Simulation summary

crystal & space group & system & method & remark & result & lab value \\
\hline
olivine-type cadmium orthogermanate & Pnma, orthorhombic & - & HSE06 & - & computed band gap 2.83 eV & band gap 3.15 eV (powder, photoelectrolysis spectra) \\
rhombohedral Fe₃Al₂ & R3̄m, rhombohedral & - & r2SCAN & - & average volume per atom 13.6 Å^3/atom & - \\
tetragonal Hf₂Sn & I4/mcm, tetragonal & - & r2SCAN & - & elastic shear modulus 68 GPa; Young's modulus 172 GPa & - \\
tetragonal Sc₃ZrO & P4/mmm, tetragonal & (100) surface & r2SCAN & on the ScZr side of (100), next to Sc and Zr & r2SCAN energy of NH₃ fragments coadsorbed on neighboring sites -2.66 eV & - \\